Simulation summary

monoclinic As3 Sr2 Zn2 (#12) was studied in r²SCAN, of the electrons alone, at long wavelengths, where its birefringence equals 0.241 and its refractive index equals 3.338.
Within r²SCANh, of the electrons alone, at long wavelengths, Sr6YAl(BO3)6 (R-3) is found to have a birefringence of 0.015 and a refractive index of 1.714.
Within r²SCANh, of the electrons alone, at long wavelengths, cubic strontium titanium oxide is found to have a birefringence of 0.000 and a refractive index of 2.287. In experiments on it, the refractive index is 2.409 (single crystal, at 589 nm). In experiments on SrTiO3 (phase not stated), the size of the birefringence is 0.0024 (single crystal, fully 18O-substituted, approximate low-temperature maximum, under 1.40 kV/cm along [110], rotating analyzer).
orthorhombic Ag1 Ba1 Se3 Y1 (#63) was studied in r²SCANh, of the electrons alone, at long wavelengths, where its birefringence equals 0.130 and its refractive index equals 2.485.
Within HSEsol, of the electrons alone, at long wavelengths, rhombohedral Se4 Sn3 Sr1 (#160) is found to have a birefringence of 0.080 and a refractive index of 3.960.
Within r²SCAN, of the electrons alone, at long wavelengths, ThNCl (P4/nmm) is found to have a birefringence of 0.188 and a refractive index of 2.334.
orthorhombic Al1 Cd1 Sb1 Te1 (#29) was studied in r²SCAN, of the electrons alone, at long wavelengths, where its birefringence equals 0.031 and its refractive index equals 2.951.
trigonal Be2 F8 Rb3 Tl1 (#164) was studied in r²SCAN0, of the electrons alone, at long wavelengths, where its birefringence equals 0.002 and its refractive index equals 1.434.
Within r²SCAN, of the electrons alone, at long wavelengths, β-dialuminium titanium pentaoxide is found to have a birefringence of 0.099 and a refractive index of 1.962. Experiment gives Al2TiO5 (Cmcm) a refractive index of 2.06 (at 589 nm, greatest principal value).
Within HSE06+D3, of the electrons alone, at long wavelengths, TmAG (thulium aluminium garnet) is found to have a birefringence of 0.000 and a refractive index of 1.812. In experiments on it, the refractive index is 1.854 (garnet, single crystal, at 589 nm).
tetragonal NaAuF₄ (sodium tetrafluoroaurate(III)) (#140) was studied in PBE0, of the electrons alone, at long wavelengths, where its birefringence equals 0.038 and its refractive index equals 1.512.
Within r²SCANh, of the electrons alone, at long wavelengths, rock-salt strontium monoxide (#225) is found to have a birefringence of 0.000 and a refractive index of 1.840. As measured, SrO (Fm-3m) has a refractive index of 1.856 (rock-salt, at 656 nm).
chalcopyrite zinc silicon diarsenide (#122) was studied in r²SCANh, of the electrons alone, at long wavelengths, where its birefringence equals 0.023 and its refractive index equals 3.195. Measurements on it find a refractive index of 3.1 (experimental value quoted from a compilation).
monoclinic Mn1 Ni1 O7 P2 (#5) was studied in HSE06, on the structure from r²SCAN+U, of the electrons alone, at long wavelengths, where its birefringence equals 0.022 and its refractive index equals 1.736.
ecandrewsite (zinc metatitanate) was studied in PBE0, of the electrons alone, at long wavelengths, where its birefringence equals 0.196 and its refractive index equals 2.178.
Within HSE06, on the structure from r²SCAN+U, of the electrons alone, at long wavelengths, monoclinic Ga1 Na1 O4 V1 (#13) is found to have a birefringence of 0.532 and a refractive index of 1.919.
Within HSE06, of the electrons alone, at long wavelengths, monoclinic Ba4 O9 Ta2 (#15) is found to have a birefringence of 0.103 and a refractive index of 1.935.
Within r²SCANh, of the electrons alone, at long wavelengths, titanium(IV) oxide-II is found to have a birefringence of 0.217 and a refractive index of 2.485. When TiO2 (phase not stated) is measured, the refractive index is 2.71. When TiO2 (rutile, P42/mnm) is measured, the size of the birefringence is 0.287 (at 589 nm).
Within r²SCANh, of the electrons alone, at long wavelengths, La3SbO7 (Cmcm) is found to have a birefringence of 0.030 and a refractive index of 1.996.
triclinic HgTeO₃ (mercuric tellurite) (#2) was studied in r²SCANh, of the electrons alone, at long wavelengths, where its birefringence equals 0.056 and its refractive index equals 2.111.
monoclinic Ag2 Ga2 S1 Se3 (#5) was studied in r²SCANh, of the electrons alone, at long wavelengths, where its birefringence equals 0.063 and its refractive index equals 2.583.
ScSbTe3 (Pnma) was studied in r²SCAN, of the electrons alone, at long wavelengths, where its birefringence equals 0.351 and its refractive index equals 3.582.
HfSi2O6 (C2/c) was studied in HSE06, of the electrons alone, at long wavelengths, where its birefringence equals 0.044 and its refractive index equals 1.680.
Within HSEsol, of the electrons alone, at long wavelengths, tetragonal Ga2 P1 Sb1 (#115) is found to have a birefringence of 0.044 and a refractive index of 3.382.